Crystal; Symmetry; Method; MLIP atomic volume at 300 K with phonon contributions [Å^3/atom]; lab value
Ga2Ho; Imma; a learned potential, at 300 K with vibrations, on a structure that the potential relaxed and DFT didn't; 19.90; Ga2Ho (P6/mmm): volume = 20.51 Å³/atom (diffraction)
Al3Co8B6; Cmmm; a learned potential, at 300 K with vibrations, on a structure that the potential relaxed and DFT didn't; 9.11; -